Computed values

r2SCAN run on Ga4SnSb2Te [I-42m], magnesium interstitial defect finished: change of the cell's net moment with one Mg atom added = 0.00 μB
r2SCAN run on Mn2Te3O8 [C2/c], (110) surface finished: ionization energy = 4.78 eV
r2SCAN run on AgIn3P2Te2 [P-4m2] finished: shear modulus = 21 GPa, Young's modulus = 55 GPa
r2SCAN+rVV10 run on Ca2ZnSi2O7 [P-421m] finished: density = 3.46 g/cm³, energy above competing phases = 5 meV/atom, cohesive energy = 6.01 eV/atom; vs experiment: density = 3.4 g/cm³ (hardystonite, natural mineral, from specific gravity)
r2SCAN+rVV10 run on Sc2GeTe4 [C2/m], neutral germanium monovacancy, germanium chemical potential at its upper limit finished: defect formation energy = 0.10 eV
r2SCAN run on (221) CsCl-type RhAl surface finished: surface energy = 2.34 J/m2
r2SCAN run on Mo2GaC MAX phase [P63/mmc], (10-12) surface finished: surface energy = 2.03 J/m2
r2SCAN run on (10-11) MnRhAs surface [P-62m] finished: surface energy = 1.17 J/m2
r2SCAN run on Nb2PdBe3 [P63/mmc] finished: shear modulus = 92 GPa, Young's modulus = 234 GPa
r2SCAN+rVV10 run on Na2SnBi [Pbcm] finished: net moment = 0.00 μB/atom
r2SCAN run on Cs3Au [C2/m] finished: shear modulus = 1 GPa, Young's modulus = 3 GPa
QSGW run on Ga5As3Te3 [Pmm2] finished: least direct gap by QSGW = 0.79 eV
the study of a defect (r2SCAN, against HSE06's band edges) run on MgGeP2 [I-42d], silicon replacing phosphorus finished: defect's formation energy in mid-gap, under the growth that favours it = 2.27 eV
r2SCAN run on NbRu3 [P6_3/mmc] finished: mean energy of a set of vacancies = 2.17 eV
r2SCAN run on Cd3Zn12RuSe16 [I-42m], (101) surface finished: surface energy = 0.39 J/m2
r2SCAN+rVV10 run on GeSi2S6 [C2/c] finished: density = 2.67 g/cm³, energy above competing phases = 52 meV/atom, cohesive energy = 4.16 eV/atom
r2SCAN+rVV10 run on LaPO4 [P6_222] finished: volume = 16.1 Å³/atom; vs experiment: LaPO4 (P21/c): volume = 12.79 Å³/atom (diffraction)
r2SCAN+rVV10 run on LiSiF5 [C2/c], neutral Si vacancy finished: change of the net moment by a vacancy = 0.00 μB
r2SCAN+rVV10 run on (11-21) BaCu2Zn3 surface [P6/mmm] finished: work function = 2.77 eV
DD-RSH-CAM run on C2SO4F4 [P2_1/c] finished: calculated excess of the least direct gap over the band gap by DD-RSH-CAM = 0.02 eV
r2SCAN run on Cd6SnO8 [Fm-3m] finished: density = 7.44 g/cm³, energy above competing phases = 15 meV/atom, cohesive energy = 3.54 eV/atom
r2SCAN run on Pd8Al [I4/mmm] finished: volume = 14.7 Å³/atom
r2SCAN run on (10-10) Ti4SnC3 surface [P6_3/mmc] finished: work function = 3.90 eV
an independent-particle absorption spectrum (r2SCAN, shifted to HSE06's gap) run on ordered Hg0.25Zn0.75Te [Pmn2_1], gap: HSE06, wavelength: 589, thickness: 500 finished: calculated height of the onset of absorption above the band gap = 0.08 eV, refractive index at 589 nm = 3.21, birefringence at 589 nm = 0.087